DFT results

Q: What does PBE0@PBE give for Si2CO6 (C2) (-1% biaxial strain in the (001) plane)?
A: The computed direct band gap is 9.494 eV.

Task: estimate the HSE06@PBE result for a sheet of NaNbCl6.
Answer: computed direct band gap 3.993 eV

Experimentally, SiC (F-43m) has a smallest direct gap of 6.0 eV (3C, 298 K).
Q: What does DFT-HSE06 give for 3C-SiC (F-43m)?
A: The computed direct band gap is 5.739 eV.

Task: estimate the DFT-r2SCAN result for InGa$_4$P$_3$As$_2$ (R3m).
Answer: computed direct band gap 1.203 eV

Q: What does B3PW91 give for LaAlTe$_3$ (P3m1)?
A: The computed direct band gap is 1.420 eV.

Task: estimate the DFT-r2SCAN result for SnPbTe2 (R-3m).
Answer: computed direct band gap 0.496 eV

Q: What does DFT-PBE give for TiSi$_3$O$_8$ (Fmm2)?
A: The computed direct band gap is 4.248 eV.

Q: What does HSE03 give for InBN$_2$ (P3m1)?
A: The computed direct band gap is 1.597 eV.

Q: What does GW (G0W0 from PBE) give for lithium metathioborate (P3m1) (uniaxially strained by +2% along [0001], zero transverse strain)?
A: The computed direct band gap is 2.507 eV.

When unstrained Ga0.5In0.5As (alloy, F-43m) is measured, the band gap is 0.81 eV.
Q: What does PBE0 give for InGaAs2 (Aem2) (-1% uniaxial strain along [001])?
A: The computed direct band gap is 1.456 eV.

Q: What does DFT (LDA) give for ZrGeO4 (Cmmm)?
A: The computed direct band gap is 1.164 eV.

Task: estimate the DFT-HSE06 result for Cu2GaAlO4 (P-3m1) (+2.4% biaxial strain in the (0001) plane, other dimensions held).
Answer: computed direct band gap 4.096 eV

Q: What does AM05 give for artroeite (H$_2$PbAlO$_2$F$_3$) (under biaxial strain of -1.2% in the (001) plane)?
A: The computed direct band gap is 4.633 eV.

Task: estimate the PBE0@PBE result for Ag$_3$AsO$_3$ (R3c) (under biaxial strain of +2% in the (0001) plane).
Answer: computed direct band gap 3.904 eV

Q: What does DFT-HSE06 give for Ge$_3$Hf$_3$N$_8$ (P-6) (under biaxial strain of +1% in the (0001) plane)?
A: The computed direct band gap is 2.870 eV.

Task: estimate the DFT-HSE06 result for ordered Ge$_{0.25}$Si$_{0.75}$O$_2$ (C2/m).
Answer: computed direct band gap 6.282 eV

Q: What does DFT-HSE06 give for Y2ScGaN4 (R-3m)?
A: The computed direct band gap is 2.476 eV.

Q: What does PBE0@PBE give for a sheet of ordered W$_{0.5}$Mo$_{0.5}$S$_2$ (under an in-plane biaxial strain of +1%)?
A: The computed direct band gap is 2.857 eV.

Q: What does HSE06@PBE give for a nanosheet of GeBiSbTe₄ (isotropic in-plane strain of +2%)?
A: The computed direct band gap is 0.817 eV.

Task: estimate the DFT-PBE result for BaSr$_2$Sn$_3$O$_9$ (P4/mmm) (under biaxial strain of -3% in the (001) plane).
Answer: computed direct band gap 2.194 eV

Task: estimate the DFT-PBEsol result for InAl3N4 (P3m1) (on the lattice of InGa3N4).
Answer: computed direct band gap 1.198 eV

Q: What does HSE06@PBE give for Ca$_4$PtO$_6$ (R-3c) (in the unit cell of Sr$_4$PtO$_6$)?
A: The computed direct band gap is 3.893 eV.

Q: What does PBE0@PBE give for NaLiSbNbS$_6$ (R3)?
A: The computed direct band gap is 2.027 eV.

Task: estimate the revPBE result for PbHgS2 (R3m).
Answer: computed direct band gap 0.508 eV

Q: What does TASK give for K$_3$TeF (Pm-3m) (under biaxial strain of -2.4% in the (001) plane)?
A: The computed direct band gap is 5.004 eV.

Q: What does optB88-vdW give for HfPtS$_4$ (P2/m) (under biaxial strain of +0.8% in the (001) plane)?
A: The computed direct band gap is 0.863 eV.

Q: What does DFT-r2SCAN give for PbSnSbCl (R3m) (+2% biaxial strain in the (0001) plane) (remark: doubtful: the k-points may have missed a band edge, or a crossing of bands)?
A: The computed direct band gap is 0.413 eV.

Task: estimate the HSE06@PBE result for SnGe$_2$SiO$_8$ (Cmm2) (under biaxial strain of -2% in the (001) plane).
Answer: computed direct band gap 3.454 eV

Q: What does HSE06@PBE give for ordered Cd$_{0.5}$Zn$_{0.5}$Te (P3m1) (+1.6% biaxial strain in (0001), no Poisson relaxation)?
A: The computed direct band gap is 1.574 eV.

Experimentally, ZrO2 (tetragonal, P42/nmc) has a smallest direct gap of 5.87 eV (film, nanostructure, 5 nm layers in Al2O3 nanolaminate, Al2O3 absorption subtracted, optical transmission and reflection).
Q: What does DFT-PBEsol give for tetragonal zirconium(IV) oxide (under 6 GPa)?
A: The computed direct band gap is 4.105 eV.

Measurements on TlBr (Pm-3m) find a smallest direct gap of 3.05 eV (optical).
Q: What does B3PW91 give for CsCl-type thallium monobromide (Pm-3m)?
A: The computed direct band gap is 2.673 eV.

Task: estimate the DFT-HSE06 result for ordered ZnS$_{0.5}$Se$_{0.5}$ (P3m1) (under biaxial strain of +2% in the (0001) plane).
Answer: computed direct band gap 2.499 eV